compound, space group, case, theory, remark, result, experiment
SrH2PbO2Br2, Cm, "(010) surface, 8.1 Å film", sX-LDA, -, theoretical Eg^dir 3.961 eV, -
Na2Cu2ZrS4, "C2/m, monoclinic", -, DFT-PBEsol, doubtful: the gap is so narrow that the bands may be crossed or inverted, theoretical Eg^dir 0.025 eV, -
Ca3PbH2, Cmcm, -, HSEsol, -, theoretical Eg^dir 0.475 eV, -
K2TiBr4I2, "C2/m, monoclinic", -, HSE12, -, theoretical Eg^dir 2.848 eV; reciprocal of the direction-averaged inverse hole effective mass 1.477 m_0, -
CaMgF4, C2/c, "(001) surface, 7.8 Å film", DFT-r2SCAN, -, theoretical Eg^dir 6.921 eV, -
MoReS4, "Cm, monoclinic", "freestanding sheet, 2 layers thick", r2SCAN+rVV10+SOC, -, theoretical Eg^dir 0.567 eV, -
CdBr2, P63mc, -, HSE12s, -, theoretical Eg^dir 4.234 eV; reciprocal of the direction-averaged inverse hole effective mass 1.059 m_0, CdBr2 (R-3m): band gap 4.47 eV
OsTe2, Pnnm, "(010) surface, 16.0 Å film", r2SCAN+rVV10, doubtful: the gap is so narrow that the bands may be crossed or inverted, theoretical Eg^dir 0.289 eV, -
ScBN2(11-20) surface, "P3m1, trigonal", 9.1 Å thick film, DFT (LDA), -, theoretical Eg^dir 1.153 eV, -
PbCdSnTe3(100) surface, "Imm2, orthorhombic", 4.4 Å thick film, HSEsol+SOC, "doubtful: the k-points may have missed a band edge, or a crossing of bands", theoretical Eg^dir 1.428 eV, -
B2PSb, "R3m, rhombohedral", -, DFT-HSE06, -, theoretical Eg^dir 2.255 eV, -
β-PtO2, -, -, DFT-HSE06, -, theoretical Eg^dir 2.323 eV, -
CaAl2Se4, I422, "(100) surface, 7.4 Å film", evGW0@r2SCAN, -, theoretical Eg^dir 5.351 eV, -
RuSbAs(010) surface, "P21/c, monoclinic", 12.8 Å thick film, DFT-HSE06, -, theoretical Eg^dir 0.666 eV, -
Ag2GeO3(100) surface, "Cmc21, orthorhombic", 9.7 Å thick film, DFT-r2SCAN, -, theoretical Eg^dir 0.972 eV, -
CuInS2, Pna21, "(010) surface, 11.6 Å film", HISS, -, theoretical Eg^dir 2.268 eV, "bulk CuInS2 (chalcopyrite, I-42d): band gap 1.53 eV"
MgTiO3(001) surface, "P-1, triclinic", 10.1 Å thick film, sX-LDA, -, theoretical Eg^dir 5.181 eV, bulk MgTiO3 (R-3): band gap 3.7 eV (298 K)
FrLiZnPo2, "I-4m2, tetragonal", -, HISS, -, theoretical Eg^dir 1.532 eV, -
MgHg4STe4, Imm2, "(010) surface, 9.1 Å film", mBEEF, -, theoretical Eg^dir 0.915 eV, -
Ca2Au2AsSb(11-20) surface, "P3m1, trigonal", 6.8 Å thick film, DFT-HSE06, -, theoretical Eg^dir 1.846 eV, -
VCoNi2Si5, Imm2, "(010) surface, 3.8 Å film", DFT-PBEsol, doubtful: the gap is so narrow that the bands may be crossed or inverted, theoretical Eg^dir 0.109 eV, -
BaCu2Te2(010) surface, "Pnma, orthorhombic", 4.4 Å thick film, DFT-HSE06, -, theoretical Eg^dir 2.127 eV, -
SnSSe, C2/m, -, HSE06+D3, -, theoretical Eg^dir 1.760 eV; reciprocal of the direction-averaged inverse hole effective mass 0.476 m_0, -
Rb2CuTaSe4(010) surface, "Fddd, orthorhombic", 6.9 Å thick film, optB88-vdW, -, theoretical Eg^dir 2.057 eV, -
Lu4Hf3O12, P-1, "(010) surface, 12.1 Å film", DFT-PBEsol, -, theoretical Eg^dir 3.829 eV, -
ZrSnS4, "C2/m, monoclinic", "freestanding sheet, 1-layer", HISS, -, theoretical Eg^dir 2.744 eV; reciprocal of the direction-averaged inverse hole effective mass 0.360 m_0, -
CaSnTeO6, "P312, trigonal", -, DFT-HSE06, -, theoretical Eg^dir 4.938 eV, -
LaTlSeTe, R3m, "(11-20) surface, 4.5 Å film", HSE12s+SOC, -, theoretical Eg^dir 2.592 eV, -
LiBr, -, "(11-20) thin film, ~8 Å thick, outermost Br replaced by Cl", DFT-PBEsol, -, theoretical Eg^dir 5.301 eV, -
CsBr3, "R-3m, rhombohedral", -, HISS+SOC, -, theoretical Eg^dir 3.841 eV, -
α-quartz SiO2(0001) surface, "P3221, trigonal", 7.3 Å thick film, PBEsol+D3(BJ), -, theoretical Eg^dir 3.795 eV, "bulk SiO2 (P42/mnm): optical gap 8.75 eV (single crystal, 290 K, optical absorption threshold)"
VOF3, "P21/c, monoclinic", "freestanding sheet, 1-layer", r2SCAN+D3(BJ), -, theoretical Eg^dir 3.882 eV, -